InHCl (space group #139)
functional: hybrid DFT (HSE06)
calculated Eg (direct): 3.591 eV

TlPS₂Se₂ (space group #1), with the lattice vectors of InPS₂Se₂
functional: B1WC
calculated Eg (direct): 2.091 eV

hafnium(IV) selenide (HfSe₂) (space group #166), (0001)-plane biaxial strain: +3%
functional: HSE06+D3
calculated Eg (direct): 2.313 eV
total energy per atom referenced to zero strain: 18.63 meV per atom
avg. in-plane stress (+ = tension): 3.693 GPa
experimental value: unstrained HfSe2 (1T, P-3m1): smallest direct gap = 2.02 eV (reflectivity)

Ba₂SrMgS₄ (space group #65)
functional: GW (G₀W₀@r2SCAN)
calculated Eg (direct): 3.715 eV

In4SnO8 (space group C2/m)
functional: vdW-DF-C09
calculated Eg (direct): 1.070 eV

PbO (space group Pnma)
functional: DD-r2SCANH+SOC
calculated Eg (direct): 2.991 eV
experimental value: PbO (P4/nmm): smallest direct gap = 2.84 eV (300 K, optical absorption)

ordered RbTa₀.₅Nb₀.₅O₃ (space group #38)
functional: DFT (r2SCAN)
calculated Eg (direct): 2.785 eV

Cs₂YbCl₄ (space group #139), under an applied pressure of 1.5 GPa
functional: hybrid DFT (HSE06)
calculated Eg (direct): 2.886 eV